Computed values

Task: estimate the TM result for beta-cuprous mercuric iodide (I-42m) (uniaxially strained by -3% along [001]).
Answer: theoretical band-gap energy 0.74 eV
As measured, Cu2HgI4 (I-42m) has a band gap of 1.96 eV (film, optical measurement).

Task: estimate the PET-OMat-S (machine-learned potential) result for Ir2Ga3 (P-3m1).
Answer: bulk elastic modulus 159 GPa